Within HSE06@PBE, anhydrite (CaSO4) [Cmcm] (+1% biaxial strain in the (100) plane) is found to have a calculated energy gap of 8.01 eV.

Within PET-OMat-S (machine-learned potential), hexagonal N3 Nb1 Ta2 [P-6, No. 174] (-1.2% biaxial strain in the (0001) plane) is found to have a cell volume per atom of 11.4 Å³/atom.

SnSiO4 [Pc] was studied in rigid-ion Morse (force field) (remark: doubtful: it relaxed to a cell whose proportions differ from the given one's by over 8%; without LO-TO splitting), where its top zone-centre optical mode equals 1027 1/cm.

hexagonal As1 P1 Se3 Y4 [P-6m2, No. 187] was studied in PET-MAD-S 1.6 (machine-learned potential), where its heat of formation equals -1.66 eV/atom.

Within r²SCAN+rVV10, trigonal Al5 As3 Ga1 P3 [P3m1, No. 156] (+1% biaxial strain in the (0001) plane) is found to have a calculated E_g (direct) of 1.835 eV.

Within vdW-DF-cx, orthorhombic Ge2 Ni1 [Cmce, No. 64] (-1% biaxial strain in the (001) plane) is found to have a calculated energy gap of 0.00 eV.

trigonal Hf1 Se8 Sn3 [P-3m1, No. 164] (-2.4% biaxial strain in the (0001) plane) was studied in LDA (remark: doubtful: the gap is so narrow that the bands may be crossed or inverted), where its calculated energy gap equals 0.04 eV.

monoclinic ordered Ba0.5Sr0.5Hf0.5Ti0.5O3 [Cm, No. 8] was studied in r²SCAN, where its electron band mass equals 0.69 m_0.

Within HSE06@PBE, Ge2SbAsTe5 [P3m1] (-0.8% uniaxial strain along [1-100]) (remark: doubtful: the step to a band edge, which was taken from another method's bands, may not hold here) is found to have a calculated E_g (direct) of 0.403 eV.

Within LDA, cubic CaTiO3 [Pm-3m] (at 1.5 GPa) is found to have an electron band mass of 0.49 m_0.

monoclinic Hf1 N3 Zr2 [C2/m, No. 12] (-2% uniaxial strain along [001]) was studied in r²SCAN, where its cell volume per atom equals 11.8 Å³/atom.

Within PBEsol+D3, trigonal Bi2 Ca1 Mg2 [P-3m1, No. 164] is found to have a cell volume per atom of 29.1 Å³/atom. In the lab, it shows a volume of 29.57 Å³/atom (173 K, diffraction).

Ag2FeSiO4 [Pc] was studied in r²SCAN, where its largest on-site spin moment equals 3.690 Bohr magnetons.

tetragonal ordered Zr0.5Hf0.5N [P4/mmm, No. 123] was studied in GGA-PBE, where its ρ_0λ averaged over transport directions equals 6.618 10⁻¹⁶ Ω m², its basal-plane ρλ equals 6.589 10⁻¹⁶ Ω m², its c-axis resistivity–mean free path product equals 6.677 10⁻¹⁶ Ω m², its Poisson's ratio (Voigt–Reuss–Hill average) equals 0.253, its polycrystalline longitudinal elastic wave velocity v_l equals 6.687 km s⁻¹ and its transverse sound velocity v_t of the polycrystalline aggregate equals 3.843 km s⁻¹.

Within GGA-PBEsol, cubic Bi4 O12 Si3 [I-43d, No. 220] (-1.6% uniaxial strain along [001]) is found to have a cell volume per atom of 14.1 Å³/atom. Measurements on unstrained Bi4 O12 Si3 (I-43d) find a volume of 14.38 Å³/atom (diffraction).

Within r²SCAN, monoclinic ordered Sn0.75Ge0.25 [C2/m, No. 12] (remark: doubtful: it includes the strain energy of another functional's geometry) is found to have a heat of formation of 0.21 eV/atom.

Within HSE06@PBE, orthorhombic ordered In0.25Ga0.5Al0.25Sb [Pmm2, No. 25] (-0.75% biaxial strain in the (100) plane) is found to have a calculated energy gap of 0.86 eV.

Within non-SCC DFTB (tight binding), orthorhombic O2 Si1 [Pna2_1, No. 33] (+1.6% uniaxial strain along [001], other dimensions held) is found to have a lowest optical-branch frequency at the BZ center (negative for an imaginary mode) of 90.63 1/cm.

Within HSE03, monoclinic ordered Sn0.5Ge0.5Te [Cm, No. 8] (remark: doubtful: the step to a band edge, which was taken from another method's bands, may not hold here) is found to have a calculated E_g (direct) of 0.425 eV.

rhombohedral Pb1 S1 Se1 Sn1 [R3m, No. 160] was studied in GGA-PBEsol, where its heat of formation equals -0.49 eV/atom.

Within GGA-PBE, RuCo3GeSi3 [R3] (-0.8% uniaxial strain along [11-20]) is found to have a cell volume per atom of 11.9 Å³/atom.

Ga2CO [P3m1] was studied in SevenNet-l3i5 (machine-learned potential), where its heat of formation equals -0.49 eV/atom.

Within revPBE, tetragonal Al2 N1 P1 [P-4m2, No. 115] (on the lattice of Ga2PN) is found to have a total DOS at the Fermi energy of 0.070 states/eV per atom.

wurtzite MgO [P6_3mc, No. 186] was studied in rigid-ion Morse (force field), where its stiffness matrix element C44 equals 40.75 GPa, its Poisson's ratio (Voigt–Reuss–Hill average) equals 0.387, its polycrystalline longitudinal elastic wave velocity v_l equals 7.415 km s⁻¹, its transverse sound velocity v_t of the polycrystalline aggregate equals 3.178 km s⁻¹ and its Θ_D (elastic) equals 466.3 K. Experimentally, MgO (Fm-3m) has a Poisson's ratio of 0.18 (295 K, Voigt-Reuss-Hill average of measured elastic constants) and a Debye temperature of 950 K (from elastic constants, approximate value). Experimentally, MgO (periclase, Fm-3m) has a longitudinal speed of sound of 9.661 km/s (polycrystal, 298 K, ultrasonic interferometry). Experimentally, MgO (rock salt, Fm-3m) has a transverse speed of sound of 6.05 km/s (polycrystal).

Within MACE-MPA-0 (machine-learned potential), Ge2SiN4 [I-42d] is found to have a cell volume per atom of 11.1 Å³/atom.

orthorhombic Cs2 Pb1 S3 [Cmcm, No. 63] was studied in GGA-PBE (remark: doubtful), where its directionally averaged hole effective mass (harmonic mean) equals 0.812 m_0.

Within GGA-PBE, orthorhombic Ir2 O8 Ru1 Ti1 [Pmmm, No. 47] (+1% biaxial strain in the (001) plane) is found to have a cell parameter a of 3.149 angstrom, a unit-cell edge length b of 6.512 angstrom, a unit-cell edge length c of 6.416 angstrom, a D_calc of 8.347 g/cc, an avg. NN distance r_NN of 1.985 angstrom and a shortest bond length from Ru to its first coordination sphere of 1.983 angstrom.

GaBP2 [R3m] (-4.5% biaxial strain in the (0001) plane) was studied in r²SCAN, where its cell volume per atom equals 14.7 Å³/atom.

2H-SnS2 [P-3m1] was studied in PBE+D3(BJ), where its cell volume per atom equals 22.6 Å³/atom.

Within GGA-PBEsol, tetragonal Ag1 Bi1 Br6 Cs2 [P4/mmm, No. 123] (+3% uniaxial strain along [100]) is found to have a cell volume per atom of 36.6 Å³/atom.

cubic S3 W1 [Pm-3m, No. 221] was studied in WC, where its compression modulus equals 103 GPa.

Within PET-MAD-S 1.6 (machine-learned potential), monoclinic C1 Pb1 Si1 Sn1 [Cm, No. 8] is found to have a cell volume per atom of 21.2 Å³/atom.